{"compound": "Fe3NiPt2", "space_group": "C2/m, monoclinic", "method": "r2SCAN", "ΔHf [eV atom⁻¹]": -0.2}
{"compound": "Ba2AgP2", "space_group": "C2/m", "method": "r2SCAN+rVV10", "ΔHf [eV atom⁻¹]": -1.0}
{"compound": "TiVInC", "space_group": "P63mc", "method": "r2SCAN", "ΔHf [eV atom⁻¹]": -0.6}
{"compound": "BiCuNiO4", "space_group": "Imma, orthorhombic", "method": "r2SCAN+U", "ΔHf [eV atom⁻¹]": -1.0}
{"compound": "C10H12N2OS2", "space_group": "P-1, triclinic", "method": "r2SCAN+rVV10", "ΔHf [eV atom⁻¹]": -0.1}
{"compound": "CdHfTeO6", "space_group": "P-31c, trigonal", "method": "r2SCAN", "ΔHf [eV atom⁻¹]": -2.0}
{"compound": "Pd4PtAg", "space_group": "Fddd, orthorhombic", "method": "r2SCAN", "ΔHf [eV atom⁻¹]": 0.0}
{"compound": "CrRh5", "space_group": "Cmmm", "method": "r2SCAN", "ΔHf [eV atom⁻¹]": -0.1}
{"compound": "Tl2ZnSnCl6", "space_group": "P1", "method": "r2SCAN+rVV10", "ΔHf [eV atom⁻¹]": -1.3}
{"compound": "ZrAg9", "space_group": "C2/m, monoclinic", "method": "r2SCAN", "ΔHf [eV atom⁻¹]": 0.0}
{"compound": "Ag4RhF7", "space_group": "F-43m, cubic", "method": "r2SCAN", "ΔHf [eV atom⁻¹]": -1.3}
{"compound": "PdAu8", "space_group": "I4/mmm, tetragonal", "method": "r2SCAN", "ΔHf [eV atom⁻¹]": 0.0}
{"compound": "TaS2I2", "space_group": "P-1, triclinic", "method": "r2SCAN+rVV10", "ΔHf [eV atom⁻¹]": -0.7}
{"compound": "InTi2F8", "space_group": "Immm, orthorhombic", "method": "r2SCAN+U", "ΔHf [eV atom⁻¹]": -3.2}
{"compound": "Ba3AuAl4", "space_group": "Pmmn, orthorhombic", "method": "r2SCAN", "ΔHf [eV atom⁻¹]": -0.4}
{"compound": "RbMgSbS3", "space_group": "P21/m", "method": "r2SCAN+rVV10", "ΔHf [eV atom⁻¹]": -1.1}
{"compound": "SrAu9In2", "space_group": "R-3m, rhombohedral", "method": "r2SCAN", "ΔHf [eV atom⁻¹]": -0.3}
{"compound": "Y2ZnSb", "space_group": "Amm2, orthorhombic", "method": "r2SCAN+rVV10", "ΔHf [eV atom⁻¹]": -0.9}
{"compound": "Sr2InN", "space_group": "Cmcm, orthorhombic", "method": "r2SCAN+rVV10", "ΔHf [eV atom⁻¹]": -0.7}
{"compound": "CaIrZn11", "space_group": "C2/m, monoclinic", "method": "r2SCAN", "ΔHf [eV atom⁻¹]": -0.2}
{"compound": "Cs2NpBr2Cl4", "space_group": "I4/mmm, tetragonal", "method": "r2SCAN+rVV10", "ΔHf [eV atom⁻¹]": -2.2}
{"compound": "Y8BTe4Se3", "space_group": "R-3m, rhombohedral", "method": "r2SCAN+rVV10", "ΔHf [eV atom⁻¹]": -1.7}
{"compound": "Ti2Ta4C3S3", "space_group": "C2/c, monoclinic", "method": "r2SCAN", "ΔHf [eV atom⁻¹]": -1.1}
{"compound": "NaHg", "space_group": "Cmcm, orthorhombic", "method": "r2SCAN", "ΔHf [eV atom⁻¹]": -0.3, "expt.": "formation enthalpy = -47.3 kJ/mol, or -0.245 eV/atom (powder, 291 K, calorimetry)"}